| crystal | space group | system | method | remark | result | expt. |
|---|---|---|---|---|---|---|
| HfZrS2Se2 | P3m1 | As substituting for S (next to 3 Hf), 1 in 8 | PBE | doubtful | net spin moment of the cell 0.002 μB; largest spin moment on one atom 0.000 μB | - |
| alpha-MoO3 | Pnma | free-standing 2D crystal, 1-layer slab | PBEsol | - | calculated smallest direct gap 2.445 eV | MoO3 (orthorhombic alpha-MoO3, Pnma): smallest direct gap = 3.2 eV (nanostructure, diffuse reflectance spectroscopy) |
| TiPdSi2 | P21/m | Sn substituting for Si (9-fold site), 6.25% Sn | revTPSS | - | density of states within about 0.4 eV of the Fermi level 0.460 states/eV per atom | - |
| HfZrTi2O8 | Imm2 | - | PBEsol | - | mean distance from Zr to its 6 nearest neighbours 2.082 Å | - |
| Al3InN4 | P-43m | neutral N vacancy, 32-atom cell | r2SCAN | - | mean outward shift of the defect site's first shell of neighbours -0.001 Å; largest shift of a host atom 0.445 Å | - |
| SnSSe | C2/m | - | MACE-MPA-0+D3(BJ) (machine-learned potential) | - | volume 23.8 Å³ per atom | - |
| CoSi2 | P4/mmm | - | PBEsol | - | lattice constant a 2.695 Å; lattice constant c 5.079 Å; density 5.183 g/cm³; mean distance to the nearest neighbour 2.334 Å; shortest distance between two atoms 2.325 Å | CoSi2 (cubic, Fm-3m): density = 4.9 g/cm³ (298 K) |
| In2S3 | R-3c | - | r²SCAN+rVV10 | - | bulk modulus 86 GPa | In2S3 (I41/amd): bulk modulus = 57 GPa (powder, 300 K, synchrotron X-ray diffraction in a diamond anvil cell) |
| Sn3SSe5 | P3m1 | point defect Sb_Sn (site 3 of 3), 1 in every 12 substituted | PBE+D3(BJ) | - | lattice constant a 3.809 Å; lattice constant c 18.01 Å; mean distance from the doped site to its 6 nearest neighbours 2.761 Å; change in volume per atom -0.306 % | - |
| Li3Ga2 | R-3m | neutral point defect C_i, Ga-rich limit, 35-atom supercell | r2SCAN | doubtful: it includes the strain energy of another functional's geometry | formation energy 2.91 eV | - |
| MoSeTe | R3m | free-standing 2D crystal, 4 monolayers | LDA | doubtful | work function 5.38 eV | - |
| KSn4P3O12 | R3c | - | r2SCAN | - | hole mass (harmonic mean over directions) 2.209 m_e | - |